crystal & symmetry & experiment & functional & elastic shear modulus [GPa] & E [GPa] & Poisson's ratio (μ) & mass per unit volume [g/cm³] & bulk modulus (K) [GPa] & universal anisotropy index (5G_V/GR + KV/KR − 6) \\
\hline
tetragonal TaSi2 (tantalum disilicide) & #139 & TaSi2 (C40, P6222): density 9140 kg/m³; TaSi2 (P6422): shear modulus 151 GPa (295 K, resonant ultrasound spectroscopy), Young's modulus 359 GPa (295 K, resonant ultrasound spectroscopy), Poisson's ratio 0.19 (295 K, resonant ultrasound spectroscopy), bulk modulus 192.5 GPa (295 K, resonant ultrasound spectroscopy) & r²SCAN & 154 & 364 & 0.18 & 9.05 & 191 & 0.97 \\